InSe (C2/m): calculated and measured properties

Bulk modulus. Calculations give 27.17 GPa with r2SCAN+D3(BJ), 25.5 GPa with r2SCAN+rVV10, 25.76 GPa with rev-vdW-DF2 and 28.14 GPa with PET-MAD-S 1.6+D3(BJ) (machine-learned potential). In the lab it is 44 GPa (equation-of-state fit).